DFT results

orthorhombic GaNbO4 (Cmmm) / HSE / volume: 10.8 Å³ per atom [observed: GaNbO4 (C2): volume = 12.59 Å³/atom (diffraction)]
orthorhombic MnB4 (Immm), (100) biaxial strain, ε = -1.2% / PET-OMat-S (machine-learned potential) / volume: 7.2 Å³ per atom [observed: unstrained MnB4 (C2/m): volume = 7.33 Å³/atom (diffraction)]
CrAu2 (Pnma), at 6 GPa / GGA-PBEsol / lattice constant a: 4.859 Å / lattice constant b: 4.595 Å / lattice constant c: 8.335 Å / density: 15.91 g/cm³ / mean distance to the nearest neighbour: 2.741 Å / shortest distance from Au to its first shell of neighbours: 2.723 Å
trigonal ScHBrI (P3m1) / r2SCAN+D3(BJ) / hole mass (harmonic mean over directions): 1.250 m_e
orthorhombic RbTiPO5 (Pna2_1), at 2.5 GPa / HSE / calculated band gap: 4.87 eV [observed: RbTiPO5 (Pna21) at ambient pressure: optical gap = 3.44 eV (along a, polarized transmission)]
BaCaHf2O6 (Fm-3m), on the lattice of BaSrHf2O6 / DD-PBE0 / calculated smallest direct gap: 5.782 eV
Sr2MgGa3 (Cm) / MACE-MPA-0 (machine-learned potential) / shear modulus (Hill average): 20.98 GPa / Young's modulus (Hill average): 52.36 GPa / Poisson's ratio (Hill average): 0.248 / longitudinal speed of sound in a polycrystal: 3.766 km/s / transverse speed of sound in a polycrystal: 2.181 km/s / elastic Debye temperature: 244.4 K
CaTaNO2 (Imma) / SevenNet-0 (machine-learned potential) / bulk modulus: 175 GPa